First-principles data

A sheet of r-BN (space group R3m) (2 layers) was studied in vdW-DF2, where its hole mass (harmonic mean over directions) equals 1.305 m_e.
Sr2Pb3 (space group P4/mbm, no. 127) was studied in optB88-vdW, where its formation energy equals -0.5 eV per atom.
Within MACE-MPA-0 (machine-learned potential), a substitutional Sb impurity at the Si site in quartz (silica) (space group P3_221, no. 154) (1 in 9) is found to have a substitution energy of 5.8 eV.
Within DFT (r2SCAN), a substitutional N impurity at the O site (3-fold site) in ZrO2 (zirconia) (space group Pca2_1, no. 29) (1 in 16) is found to have a net spin moment of the cell of 1 μB and a largest spin moment on one atom of 0.649 μB.
Ag4SeTe (space group Pc, no. 7) was studied in PET-MAD-S 1.6 (machine-learned potential) (remark: doubtful), where its lowest optical phonon at the zone centre (negative if imaginary) equals 27.89 cm⁻¹.
Within HSE06@PBE, the (100) CsCNS surface (space group Pnma, no. 62) (11.9 Å film) is found to have an ionization energy of 6.3 eV.
Within DFT (r2SCAN), CaF2-type cobalt disilicide is found to have a volume of 13 Å³ per atom. Measurements on it find a volume of 12.87 Å³/atom (diffraction).
Fe3Ni2Au3 (space group P2/m, no. 10) was studied in DFT (PBEsol) (remark: doubtful: it includes the strain energy of another functional's geometry), where its energy of mixing from Fe3Ni5 and Fe3Au5 in the P2/m structure equals 32.54 meV/atom.
wurtzite CdTe (space group P63mc) was studied in hybrid DFT (HSE06), where its computed band gap equals 1.6 eV. As measured, CdTe (P63mc) has a band gap of 1.47 eV (film, UV-Vis absorption).
Sn substituting for Al in InAlTe3 (space group R-3) (1 in 6) was studied in DFT (PBEsol), where its substitution energy equals 0.9 eV.
HfTi2NiSi4 (space group Pm, no. 6) was studied in PET-OMat-S (machine-learned potential), where its formation energy equals -0.5 eV per atom.
Within DFT (PBEsol), the (11-20) surface of RbO3Cl (space group R3m) (6.1 Å film) is found to have an ionization energy of 6.5 eV.
Within DFT (PBEsol), the (110) CsKS surface (space group F-43m, no. 216) (10.9 Å film) is found to have an electron affinity of 1.4 eV.
A neutral Cu antisite on the Na site (13-fold site) in Na2Cu4S3 (space group C2/m, no. 12) (36-atom cell, from the pure elements) was studied in DFT (PBEsol) (remark: doubtful: it relaxed to a cell whose proportions differ from the given one's by over 8%), where its formation energy equals 2.2 eV.
The (110) surface of NiFe (space group P4/nmm) (7.0 Å film) was studied in DFT-LDA (remark: doubtful: it includes the strain energy of another functional's geometry), where its surface energy equals 3.2 J/m².
A neutral O vacancy (next to 2 Ti) in Pb2ZrTiO6 (space group Pm) (30-atom cell, from the pure elements) was studied in LAK (remark: doubtful: it includes the strain energy of another functional's geometry), where its formation energy equals 5.2 eV.
Within MEAM (force field), the (110) MnFeNi2 surface (space group Pmmm, no. 47) (4.2 Å film) is found to have a surface energy of 1.9 J/m².
A nanosheet of GeCrTe3 (space group R-3, no. 148) (2 layers) was studied in rev-vdW-DF2, where its ionization energy equals 5.1 eV.
Within PBE0@PBE, a nanosheet of WMoS2Te2 (space group Cm, no. 8) (1 layer) (remark: doubtful) is found to have an ionization energy of 6.4 eV.
A neutral Hf vacancy in TaNb2HfC3 (space group R3m) (28-atom cell) was studied in DFT (PBEsol), where its density of states within about 0.4 eV of the Fermi level equals 0.414 states/eV per atom.
Within rigid-ion Morse (force field), the (10-10) surface of MgZn5O6 (space group P31m) (4.9 Å film) is found to have a surface energy of 1.3 J/m².
the (010) NiZnS4 surface (space group P2_1/c, no. 14) (8.6 Å film) was studied in DFT-LDA, where its density of states within about 0.2 eV of the Fermi level equals 0.492 states/eV per atom.
A (010) slab of NaBiS2 (sodium bismuth sulfide) (space group Fdd2, no. 43) (8.8 Å film) was studied in DFT-LDA, where its electron affinity equals 4.2 eV.
Within HSE06@PBE, the (100) In2Al3P5 surface (space group Imm2, no. 44) (4.0 Å film) is found to have a computed band gap of 2.8 eV.